MgSn (#221); MACE-MPA-0 (machine-learned potential); atomic volume: 24.4 A^3/atom
Cu₂P (#225); r2SCAN+SOC; atomic volume: 13.5 A^3/atom
Al₄TeSeS₂ (#160), 1 GPa; HSE06+D3(BJ); atomic volume: 23.0 A^3/atom
Cr3Si-type Nb₃Rh; SevenNet-0 (machine-learned potential); atomic volume: 17.4 A^3/atom; vs experimental value: volume 16.73 Å³/atom (diffraction)